First-principles data

| Crystal | Symmetry | System | observed | Method | Volume [Å³/atom] |
|---|---|---|---|---|---|
| Mg$_{3}$B$_{2}$N$_{4}$ | P4$_{2}$/nnm | - | - | r2SCAN meta-GGA | 14.8 |
| RbAuSe3 | C2/c | - | - | r2SCAN+rVV10 | 29.6 |
| Sn$_{2}$PO$_{4}$Cl | Ama2 | - | volume = 17.37 Å³/atom (diffraction) | r2SCAN+rVV10 | 17.3 |
| Ta₄UC₅ | R3̄m, No. 166 | - | - | r2SCAN meta-GGA | 11.8 |
| Mn2CrSbO6 | R3 | - | Mn2CrSbO6 (P21/c): volume = 10.63 Å³/atom (300 K, diffraction) | r2SCAN meta-GGA | 11.2 |
| Sn$_{2}$Ag$_{3}$Pd$_{5}$ | I4/m | - | - | r2SCAN meta-GGA | 16.6 |
| La$_{2}$N | R$\bar{3}$m | - | - | r2SCAN meta-GGA | 26.6 |
| ordered Ba$_{0.5}$Sr$_{0.5}$O | P4/mmm | - | - | r2SCAN meta-GGA | 19.4 |
| BeH$_{2}$B$_{2}$O$_{5}$ | P1 | - | - | r2SCAN0 | 8.9 |
| BiLiPoI$_{2}$ | R3m | - | - | r2SCAN meta-GGA | 37.9 |
| YPdGa2 | Cmcm | - | - | DFT (PBEsol) | 17.9 |
| VMnBe4 | F-43m | no spin | - | r2SCAN meta-GGA | 8.8 |
| Mn$_{2}$Sr$_{2}$As$_{2}$O | Pccm | - | - | r2SCAN meta-GGA | 22.9 |
| Sr2VSeS4 | P-1 | - | - | r2SCAN+rVV10 | 24.9 |
| Ho$_{2}$SbTe | P$\bar{6}$m2 | - | - | r2SCAN meta-GGA | 29.7 |
| V$_{2}$K$_{9}$P$_{4}$F$_{5}$ | I4mm | - | - | r2SCAN meta-GGA | 25.6 |